Simulation summary

* FeCr2S4 (space group C2/m): SevenNet-0 (machine-learned potential) (remark: without LO-TO splitting) maximum zone-center phonon frequency (no LO-TO splitting) 405 1/cm [observed: FeCr2S4 (cubic spinel, Fd-3m): highest zone-centre phonon 380 cm⁻¹ (single crystal, FIR reflectivity)]
* Nb3In (space group Cmmm): hybrid DFT (HSE06) calculated electronic band gap 0.00 eV [observed: Nb3In (Pm-3n): band gap 0 eV (a metal, no gap)]
* LaAgGaIn (space group F-43m): SCAN calculated electronic band gap 0.00 eV
* SrMgAu2Ge2 (space group P-3m1): DFT (r2SCAN) crystal density 8.506 g/cc, average nearest-neighbor distance 2.750 Å, lattice parameter along the a axis 4.434 Å, unit-cell edge length c 7.467 Å, ⟨dNN⟩ (Au site, 3-fold coordination) 2.577 Å
* rock-salt TaC (space group Fm-3m), -1.5% biaxial strain in the (110) plane: hybrid DFT (HSE06) electronic DOS in a window of about ±0.2 eV centered on the Fermi energy 0.252 states/eV per atom, Fermi velocity averaged over the Fermi surface 11.74 10⁵ m/s, strain energy 11.23 meV atom⁻¹, mean in-plane normal stress in the tension-positive convention -11.56 GPa
* Hg2As3Br (space group C2/c): PET-MAD-S 1.6+D3(BJ) (machine-learned potential) average lattice thermal conductivity at 300 K 1.254 W/m·K, direction-averaged lattice contribution to the thermal conductivity at 300 K with every element isotopically pure 1.256 W/m·K
* CrB2 (space group R-3m): vdW-DF-cx (remark: doubtful: it includes the strain energy of another functional's geometry) E_f -0.44 eV/atom [observed: CrB2 (P6/mmm): formation enthalpy -119.4 kJ/mol (298 K, solute-solvent drop calorimetry)]
* Nb5Ru (space group P4/mmm), uniaxial strain ε = -0.8% along [100]: PET-OMat-S (machine-learned potential) lowest optical phonon frequency at Γ (imaginary shown as negative) 75.85 1/cm